Simulation summary

r2SCAN meta-GGA predicts that Rb2CuBr3 (Pnma) has a computed largest gap near EF of 2.289 eV and a computed occupied-unoccupied gap of 2.289 eV.
DFT (PBEsol) gives the point defect Zn_Cd in Ag2CdSiS4 (Pmn21) (1 out of 4) a computed largest gap near EF of 1.095 eV and a computed occupied-unoccupied gap of 1.095 eV. When undoped Ag2CdSiS4 (Pmn21) is measured, the band gap is 2.56 eV (powder, diffuse reflectance).
r2SCAN meta-GGA gives the point defect Sb_As in Ga3P2As (Pmn21) (1 out of 4) a computed largest gap near EF of 1.219 eV and a computed occupied-unoccupied gap of 1.219 eV.
r²SCANh predicts that the aluminum niobium oxide AlNbO4 (P2/c) has a computed largest gap near EF of 4.550 eV and a computed occupied-unoccupied gap of 4.550 eV.
HISS predicts that the point defect V_S^0 (site 2 of 2) in ordered CdS0.75Se0.25 (P-4m2) (32-atom simulation cell) has a computed largest gap near EF of 2.322 eV and a computed occupied-unoccupied gap of 2.322 eV.
r²SCAN0 predicts that Ga6P4AsSb (P3m1) has a computed largest gap near EF of 1.529 eV and a computed occupied-unoccupied gap of 1.529 eV.
HSE06 hybrid DFT predicts that the point defect Fe_Ti in magnesium lutetium titanium oxide MgLu2TiO6 (P21/c) (1 out of 4) (remark: doubtful) has a computed largest gap near EF of 2.239 eV.
HSE06 hybrid DFT predicts that the point defect Al_V in hafnium vanadium oxide HfVO4 (C2/m) (1 out of 6) has a computed largest gap near EF of 2.595 eV, a computed occupied-unoccupied gap of 2.595 eV, a net spin magnetisation per cell of 4 Bohr magnetons and a largest on-site spin moment of 0.793 Bohr magnetons.
HSE06 hybrid DFT predicts that the point defect C_i^0 in SiO2 (P1) (24-atom simulation cell) (remark: doubtful) has a computed largest gap near EF of 3.438 eV. In the lab, undoped SiO2 (quartz, P3121) shows a band gap of 9.0 eV (approximate).
DFT (PBEsol) predicts that the point defect F_Cl (2-fold site) in rubidium chloride RbCl3 (R-3m) (dopant: F, 4.17%) has a computed largest gap near EF of 1.649 eV and a computed occupied-unoccupied gap of 1.649 eV.
HSE06 hybrid DFT predicts that ScAgP2O7 (C2) has a computed largest gap near EF of 4.963 eV and a computed occupied-unoccupied gap of 4.963 eV.
HSE06 hybrid DFT predicts that the zirconium iron platinum antimonide Zr2FePtSb2 (I-42d) has a computed largest gap near EF of 1.547 eV and a computed occupied-unoccupied gap of 1.547 eV.
r2SCAN meta-GGA predicts that the point defect Au_Sn in strontium tin arsenide SrSn2As2 (R-3m) (1 out of 14) has a computed largest gap near EF of 0.208 eV and a computed occupied-unoccupied gap of 0.000 eV.
HSEsol predicts that BeZn3Se4 (R3m) has a computed largest gap near EF of 2.797 eV and a computed occupied-unoccupied gap of 2.797 eV.
HSE06 hybrid DFT predicts that the point defect P_N (site 2 of 2) in lithium calcium gallium nitride LiCaGaN2 (P21/c) (1 out of 16) has a computed largest gap near EF of 3.176 eV and a computed occupied-unoccupied gap of 3.176 eV.
RS-DDH predicts that a neutral S-on-Se antisite (site 2 of 2) in Zn8S4Se3Te (Pmm2) (32-atom cell) has a computed largest gap near EF of 2.043 eV and a computed occupied-unoccupied gap of 2.043 eV.
r2SCAN meta-GGA gives the point defect V_Ba^0 in BaZrGeO5 (C2/c) (32-atom simulation cell) a computed largest gap near EF of 3.420 eV and a computed occupied-unoccupied gap of 1.034 eV.
DD-RSH-CAM predicts that RbAlPH (P63mc) has a computed largest gap near EF of 3.573 eV and a computed occupied-unoccupied gap of 3.573 eV.
r2SCAN meta-GGA predicts that the point defect P_O (site 1 of 3) in a sheet of SnI2O6F2 (1 out of 18) has a computed largest gap near EF of 1.986 eV and a computed occupied-unoccupied gap of 1.986 eV.
r2SCAN meta-GGA gives Sb substituting for Pb (site 7 of 7) in Pb7S4Se3 (Cm) (1 in 21) a computed largest gap near EF of 0.666 eV and a computed occupied-unoccupied gap of 0.000 eV.
EV93 gives the point defect V_Ge^0 in Li2MgGeTe4 (I-4) (32-atom simulation cell) a computed largest gap near EF of 0.710 eV and a computed occupied-unoccupied gap of 0.710 eV.
DSH predicts that the point defect Te_I (site 1 of 3) in ordered Cs0.2Rb0.8I (Immm) (1 out of 15) (remark: doubtful) has a computed largest gap near EF of 3.264 eV.
DFT (PBEsol) gives the point defect As_S (site 3 of 4) in ordered Hg0.25Zn0.75S (Pm) (1 out of 16) a computed largest gap near EF of 1.034 eV and a computed occupied-unoccupied gap of 0.000 eV.
DD-r²SCANH predicts that Cs2PoI6 (Fm-3m) has a computed largest gap near EF of 3.008 eV and a computed occupied-unoccupied gap of 3.008 eV.